First-principles data

PbZnSSe (space group R3m) / PET-OMAD-S (machine-learned potential) (remark: doubtful: the cell is unstable against strain in DFT) / bulk modulus B: 66 GPa
monoclinic Ge4NiPd2Pt (space group Pm, No. 6) / PET-OMat-S (machine-learned potential) / bulk modulus B: 127 GPa
cuprite Cu2O / PBEsol / bulk modulus B: 131 GPa [expt.: bulk modulus 105 GPa]
cubic Cu (space group Fm-3m, No. 225) / LDA / bulk modulus B: 187 GPa [expt.: bulk modulus 140 GPa (cold-drawn)]
cubic S2W (space group Fd-3m, No. 227), constrained to the SnS2 lattice / PET-MAD-S 1.6 (machine-learned potential) / bulk modulus B: 10 GPa [expt.: unstrained S2W (P63/mmc): bulk modulus 61 GPa]
Th2Pd (space group I4/mcm) / PBEsol / bulk modulus B: 93 GPa
tetragonal Mo2TaTi (space group P4/mmm, No. 123) / PET-OMAD-S (machine-learned potential) / bulk modulus B: 183 GPa
cubic perovskite GeO3Ti / PBE / bulk modulus B: 182 GPa
Si5Sn (space group R32) / PET-MAD-S 1.6 (machine-learned potential) / bulk modulus B: 66 GPa
cubic PtSiV (space group F-43m, No. 216) / PBEsol / bulk modulus B: 188 GPa
trigonal As5In4NSbSc (space group P3m1, No. 156) / PET-OMat-S (machine-learned potential) / bulk modulus B: 46 GPa
orthorhombic AlN3Sc2 (space group Imm2, No. 44) / PET-OMat-S (machine-learned potential) / bulk modulus B: 150 GPa
tetragonal Co3Ni2Si10 (space group I4/mmm, No. 139) / PET-OMat-S (machine-learned potential) / bulk modulus B: 155 GPa
Cu2ZnPbS4 (space group I-42m) / PET-OMAD-S (machine-learned potential) / bulk modulus B: 69 GPa
InBPSb (space group R3m), on the lattice of InBPAs / PET-OMat-S+D3(BJ) (machine-learned potential) / bulk modulus B: 118 GPa
cubic AgAlLi2 (space group F-43m, No. 216), constrained to the Li2AgIn lattice / PET-OMAD-S (machine-learned potential) / bulk modulus B: 31 GPa
FeCoNi (space group P3m1) / MEAM (force field) / bulk modulus B: 200 GPa [expt.: FeCoNi (alloy, Fm-3m): bulk modulus 177 GPa (from single-crystal sound velocities)]
monoclinic Ru2S7Sr3 (space group C2/m, No. 12) / PET-OMat-S (machine-learned potential) / bulk modulus B: 62 GPa
rhombohedral Al3Cu2O8Sc (space group R-3m, No. 166) / MACE-MPA-0 (machine-learned potential) / bulk modulus B: 163 GPa
trigonal Se (space group P3221) / r2SCAN / bulk modulus B: 14 GPa [expt.: bulk modulus 9.1 GPa (hexagonal, 298 K)]
tetragonal ordered HgS0.75Te0.25 (space group I-42m, No. 121), Fmm2-type ordering / Stillinger-Weber (force field) / bulk modulus B: 61 GPa
rhombohedral AlCd (space group R-3m, No. 166) / PET-MAD-S 1.6 (machine-learned potential) / bulk modulus B: 74 GPa
trigonal Be2BiI (space group P3m1, No. 156) / PET-OMat-S+D3(BJ) (machine-learned potential) / bulk modulus B: 25 GPa
rhombohedral B13Ge2 (space group R-3m, No. 166) / PET-OMAD-S (machine-learned potential) / bulk modulus B: 138 GPa